DFT results

Formula & Space group & System & experimental value & Functional & Result \\
\hline
C10H8Br2F2N2Pt & P-1 & at 0.5 GPa & - & DD-RSH-CAM & calculated minimum direct band gap 5.211 eV \\
Na2MgI4 & Cmmm & - & - & PBEsol & average volume per atom 35.7 Å^3/atom \\
C₆H₆S₆ & P2₁/c & at a pressure of 1.5 GPa & C6H6S6 (P21/c) at ambient pressure: volume = 14.51 Å³/atom (293 K, diffraction) & r²SCAN+D3(BJ) & average volume per atom 12.2 Å^3/atom \\
tetragonal GeS₂ & I4̄2d & - & GeS2 (amorphous): shear modulus = 8.9 GPa, Young's modulus = 20 GPa & PBEsol & Hill shear modulus 14.21 GPa; E_Hill 34.96 GPa; c11 41.51 GPa; c12 -1.38 GPa; c13 23.27 GPa \\